1. BiCrOsO6 in P-31c: r2SCAN+U states at Fermi level with spin-orbit coupling 0.25 per eV per atom
2. PtCuAg₂ in P4mm: r2SCAN resistivity times mean free path along worst axis 12.5 ×10⁻¹⁶ Ω m²
3. Rb6Au2Br3Cl in C2/m: r2SCAN+rVV10 distance to the next valence band 0.00 eV
4. Ca₂MgPd in P4/mmm: r2SCAN theoretical band gap 0.00 eV
5. La₈Sb₄AsSe₃ in R3̄m: r2SCAN+rVV10 unscreened plasma energy of free electrons 3.53 eV, lowest plasmon 1.11 eV, width of clear window above plasmon 0.22 eV, sunlight absorbed by an opaque piece 64 %, daylight through a 10 nm film 48 %, width of hyperbolic range 0.00 eV
6. γ′-Ni₄N: r2SCAN field gradient Vzz (N) 0.03 ×10²¹ V/m²
7. CsCuCl2 in R-3m: r2SCAN+rVV10 electron effective mass 0.69 electron masses
8. C₁₄H₁₇ClN₂OS₂ in P1̄: r2SCAN+rVV10 nearest neighbours (C–Cl) 1.74 Å
9. Rb₃SrIn₃I₈ in R3̄m: r2SCAN+rVV10 mean Bader basin volume (Rb) 30.3 Å³, mean Bader basin volume (Sr) 20.7 Å³, mean Bader basin volume (In) 33.3 Å³, mean Bader basin volume (I) 56.7 Å³
10. Cs₂Se in Fdd2: r2SCAN+rVV10 field gradient Vzz (Cs) -7.42 ×10²¹ V/m², field gradient's asymmetry (Cs) 0.98, quadrupole coupling size (Cs) 0.615 MHz, highest NQR line (Cs) 0.118 MHz, field gradient Vzz (Se) 2.27 ×10²¹ V/m², field gradient's asymmetry (Se) 0.09
11. Rb₃Sr₂NpS₆ in C2/m: r2SCAN+rVV10 mean Bader basin volume (Rb) 28.4 Å³, mean Bader basin volume (Sr) 19.1 Å³, mean Bader basin volume (Np) 18.4 Å³, mean Bader basin volume (S) 35.0 Å³
12. Ag₅CuF₈ in Cm: r2SCAN+U formation energy -1.34 eV per atom
13. LiCuF₃ in Cc: r2SCAN theoretical band gap 1.38 eV
14. peretaite (CaSb₄O₄(SO₄)₂(OH)₂·2H₂O): r2SCAN+rVV10 elastic constant (C46) -4.2 GPa
15. RbCaUI6 in P-31c: r2SCAN+U energy above hull 16 meV/atom, density 4.13 g/cm³
16. C₁₅H₁₈N₂O₃ in P1̄: r2SCAN+rVV10 volume 8.3 Å³ per atom
17. cubic perovskite BaSnO₃: r2SCAN bulk modulus 159 GPa; vs observed: bulk modulus = 145.8 GPa (polycrystal, 95% dense, ultrasonic pulse-echo)
18. Sc₂(SeO₃)(SeO₄)(TeO₃) in P2₁/c: r2SCAN distance to the next valence band 0.00 eV
19. RuIrPd₂ in R3m: r2SCAN resistivity times mean free path along worst axis 7.47 ×10⁻¹⁶ Ω m²
20. C₈H₇BrO₂Ru in P1̄: r2SCAN + SOC valence spin splitting 0.00 meV, valence spin splitting coefficient α 0.00 eV Å, conduction spin splitting 0.00 meV, conduction spin splitting coefficient α 0.00 eV Å
21. Rb₆MgCl₈ in Fm3̄m: r2SCAN+rVV10 electron effective mass 0.53 electron masses
22. Mg₅MnSb₄ in P3m1: r2SCAN+rVV10 shear modulus 21.3 GPa, Young's modulus 55.6 GPa, Poisson ratio 0.31, density 4.33 g/cm³, hydrostatic bulk modulus 48.4 GPa, universal anisotropy index 0.57
23. SrPt2In7 in I4/mmm: r2SCAN states at the Fermi level 0.48 per eV per atom
24. TlLaSnBr₆ in P3̄1c: r2SCAN+rVV10 distance to the next valence band 0.29 eV
25. YHf₂Ru₃ in P4/mmm: r2SCAN unscreened plasma energy of free electrons 5.21 eV, least unscreened plasma energy over polarisations 5.09 eV, lowest plasmon 12.23 eV, sunlight absorbed by an opaque piece 47 %, daylight through a 10 nm film 27 %, width of hyperbolic range 0.00 eV
26. Co2FeGa in Fm-3m: r2SCAN mean Bader basin volume (Co) 11.8 Å³, mean Bader basin volume (Fe) 10.6 Å³, mean Bader basin volume (Ga) 11.5 Å³
27. Sr₃PtAu₃ in C2/m: r2SCAN mean Bader charge (Sr) 1.41 e, mean Bader charge (Pt) -1.05 e, mean Bader charge (Au) -1.06 e
28. Ru5Ir in Cm, 193Ir Mössbauer spectrum: r2SCAN isomer shift against Ir metal (Ir) 0.96 mm/s
29. Cs2UI4Br2 in P-1: r2SCAN+U energy above hull 10 meV/atom, density 4.75 g/cm³
30. BaYAuSe₃ in C2/m: r2SCAN+rVV10 mean Bader basin volume (Ba) 26.1 Å³, mean Bader basin volume (Y) 15.1 Å³, mean Bader basin volume (Au) 26.3 Å³, mean Bader basin volume (Se) 31.7 Å³
31. HfRhPd₂ in P4/mmm: r2SCAN volume 15.5 Å³ per atom
32. RbMgScBr6 in P-31c: HSE06 theoretical least direct gap 4.75 eV, theoretical band gap with spin-orbit coupling 4.57 eV, theoretical least direct gap with spin-orbit coupling 4.57 eV